Calculated properties

[GGA-PBEsol] LaIrGeN [P4/nmm]: lowest optical phonon at the zone centre (negative if imaginary) = 77.01 cm⁻¹
[DFT-LDA] SnMoS2Se2 [P-6m2]: lowest optical phonon at the zone centre (negative if imaginary) = 39.31 cm⁻¹
[DFT-LDA] B2PAs [P-4m2], at a pressure of 4 GPa: lowest optical phonon at the zone centre (negative if imaginary) = 249.6 cm⁻¹
[GGA-PBEsol] Al2BPAs2 [P3m1], at a pressure of 9 GPa: lowest optical phonon at the zone centre (negative if imaginary) = 43.00 cm⁻¹, mean lattice thermal conductivity at 300 K = 13.24 W/(m K), lattice thermal conductivity across the c axis at 300 K = 15.64 W/(m K), lattice thermal conductivity along the c axis at 300 K = 8.427 W/(m K), mean lattice thermal conductivity at 300 K with a single isotope of each element = 13.29 W/(m K)
[GGA-PBEsol] BaSr2Te3 [P-3m1]: lowest optical phonon at the zone centre (negative if imaginary) = 60.00 cm⁻¹, mean lattice thermal conductivity at 300 K = 5.758 W/(m K), lattice thermal conductivity across the c axis at 300 K = 5.704 W/(m K), lattice thermal conductivity along the c axis at 300 K = 5.867 W/(m K), mean lattice thermal conductivity at 300 K with a single isotope of each element = 5.908 W/(m K)
[GGA-PBEsol] alpha-beryllium monoxide, at a pressure of 2 GPa: lowest optical phonon at the zone centre (negative if imaginary) = 323.9 cm⁻¹, mean lattice thermal conductivity at 300 K = 386.7 W/(m K), lattice thermal conductivity across the c axis at 300 K = 387.3 W/(m K), lattice thermal conductivity along the c axis at 300 K = 385.6 W/(m K), mean lattice thermal conductivity at 300 K with a single isotope of each element = 394.9 W/(m K) [measured: BeO (P63mc) at ambient pressure: thermal conductivity 272 W/(m K) (300 K, 99.5% BeO), thermal conductivity 270 W/(m K) (ceramic, 298 to 573 K); BeO (bromellite, P63mc) at ambient pressure: thermal conductivity 370 W/(m K) (in the basal plane)]
[GGA-PBEsol] rubidium magnesium silver telluride (RbMgAgTe2) [I-4m2], +1% strain along [001], no Poisson relaxation: lowest optical phonon at the zone centre (negative if imaginary) = 46.64 cm⁻¹, mean electronic relative permittivity = 6.305, long-wavelength refractive index (mean over directions) = 2.511
[r²SCAN] scandium bismuth oxide (ScBiO3) [Cc]: lowest optical phonon at the zone centre (negative if imaginary) = 49.24 cm⁻¹, mean electronic relative permittivity = 5.265, long-wavelength refractive index (mean over directions) = 2.295
[PET-MAD-S 1.6 (machine-learned potential)] AlGeO3 [P-31m]: lowest optical phonon at the zone centre (negative if imaginary) = 195.8 cm⁻¹, mean lattice thermal conductivity at 300 K = 34.67 W/(m K), lattice thermal conductivity across the c axis at 300 K = 39.52 W/(m K), lattice thermal conductivity along the c axis at 300 K = 24.96 W/(m K), mean lattice thermal conductivity at 300 K with a single isotope of each element = 35.93 W/(m K)
[PET-MAD-S 1.6 (machine-learned potential)] SrLa2S2F4 [I4/mmm]: lowest optical phonon at the zone centre (negative if imaginary) = 68.26 cm⁻¹
[HSE] barium lanthanum selenide (BaLa2Se3) [P-3m1]: lowest optical phonon at the zone centre (negative if imaginary) = 71.18 cm⁻¹
[GGA-PBEsol] InAl4P4Sb [R3m], +1.5% uniaxial strain along [11-20]: lowest optical phonon at the zone centre (negative if imaginary) = 38.75 cm⁻¹
[r²SCAN] cobalt platinum germanide (CoPtGe) [F-43m]: lowest optical phonon at the zone centre (negative if imaginary) = 202.4 cm⁻¹
[r²SCAN] MgTa2O6 [P42/mnm], -3% biaxial strain in the (001) plane: lowest optical phonon at the zone centre (negative if imaginary) = 28.72 cm⁻¹, mean electronic relative permittivity = 4.724, long-wavelength refractive index (mean over directions) = 2.174, birefringence (extraordinary less ordinary index) = 0.115 [measured: unstrained MgTa2O6 (P42/mnm): refractive index 2.07 (in the basal plane, direct focusing in a polarizing microscope)]
[HSE] ordered Ga0.4Al0.6P [I-4m2], at a pressure of 3 GPa: lowest optical phonon at the zone centre (negative if imaginary) = 92.42 cm⁻¹
[PET-OMAD-S (machine-learned potential)] MgLi2SnTe4 [I-4], at 3 GPa: lowest optical phonon at the zone centre (negative if imaginary) = 17.42 cm⁻¹